{"compound": "Ti2Ru", "space_group": "P-3m1", "method": "WC", "calculated bandgap [eV]": 0.0}
{"compound": "rhombohedral Ga3Al2N3As2", "space_group": "R3m, #160", "method": "r2SCAN", "calculated bandgap [eV]": 0.0}
{"compound": "RbIBrCl", "space_group": "R3m", "method": "HSE06", "calculated bandgap [eV]": 2.9}
{"compound": "rhombohedral Mn2YBiO6", "space_group": "R3, #146", "system": "lattice fixed to that of Mg2YBiO6", "method": "HISS", "calculated bandgap [eV]": 2.4}
{"compound": "CoW", "space_group": "Pm-3m", "method": "r2SCAN", "remark": "not the ground state", "calculated bandgap [eV]": 0.0}
{"compound": "monoclinic Sc3BiSe4Te2", "space_group": "Cm, #8", "method": "vdW-DF2", "calculated bandgap [eV]": 1.1}
{"compound": "tetragonal Ca2La4Sn2CN", "space_group": "I4/mmm, #139", "method": "HISS", "calculated bandgap [eV]": 0.0}
{"compound": "Hf2GeN", "space_group": "P63/mmc", "system": "-1.2% biaxial strain in the (0001) plane", "method": "HSE06", "calculated bandgap [eV]": 0.0}
{"compound": "tetragonal CoAl4", "space_group": "I4/mmm, #139", "method": "HSE06", "calculated bandgap [eV]": 0.0}
{"compound": "orthorhombic Ti2CN", "space_group": "Pmma, #51", "method": "PBEsol+DMFT", "calculated bandgap [eV]": 0.0}
{"compound": "Cd4SSe3", "space_group": "Pm", "system": "+1.6% biaxial strain in the (001) plane", "method": "r2SCANh", "calculated bandgap [eV]": 1.6}
{"compound": "tetragonal Hf4Cr", "space_group": "I4/m, #87", "method": "OFR2", "calculated bandgap [eV]": 0.0}
{"compound": "3R beta-CuCNS", "space_group": "R3m, #160", "system": "uniaxial ε_[11-20] = +2%, ε⊥ = 0", "measured": "unstrained CuCNS (beta, hexagonal (rhombohedral), R3m): band gap = 3.6 eV (powder, UV-visible absorption)", "method": "PBEsol", "calculated bandgap [eV]": 2.1}
{"compound": "Na5InO4", "space_group": "C2/m", "method": "r2SCAN+D3(BJ)-ATM", "calculated bandgap [eV]": 1.3}
{"compound": "monoclinic Cs2OsO2F4", "space_group": "C2/m, #12", "system": "uniaxial ε_[001] = +2.4%, ε⊥ = 0", "method": "r2SCAN", "calculated bandgap [eV]": 1.6}
{"compound": "monoclinic TlCdFCl2", "space_group": "P21/m, #11", "method": "SCAN", "calculated bandgap [eV]": 4.0}
{"compound": "MgSe", "space_group": "R3m", "system": "+3% uniaxial strain along [1-100], other dimensions held", "measured": "unstrained MgSe (zinc blende, F-43m): band gap = 4.05 eV (300 K)", "method": "HISS", "calculated bandgap [eV]": 3.9}
{"compound": "orthorhombic germanium disulfide", "space_group": "Fdd2, #43", "system": "uniaxial strain ∥ [010]: -0.8%", "measured": "unstrained GeS2 (amorphous): optical gap = 3.07 eV", "method": "PBEsol", "calculated bandgap [eV]": 2.3}
{"compound": "monoclinic Ta2Cu", "space_group": "P21/m, #11", "method": "HISS", "calculated bandgap [eV]": 0.0}
{"compound": "Cs2PtS2", "space_group": "Immm", "method": "HSE06@PBE", "calculated bandgap [eV]": 2.3}
{"compound": "tetragonal Hf3ZrC4", "space_group": "I4/mmm, #139", "method": "HSE06", "calculated bandgap [eV]": 0.0}
{"compound": "monoclinic FrCs2I3Br6", "space_group": "C2/m, #12", "method": "r2SCAN+D4", "calculated bandgap [eV]": 2.2}
{"compound": "graphite (carbon)", "space_group": "P63/mmc, #194", "system": "uniaxial strain ∥ [1-100]: +1%", "measured": "unstrained C (graphite, P63/mmc): band gap = 0.0 eV (0 K)", "method": "HSE06", "calculated bandgap [eV]": 0.0}
{"compound": "tetragonal PdAgSn4", "space_group": "P4/mmm, #123", "method": "revTPSS", "calculated bandgap [eV]": 0.0}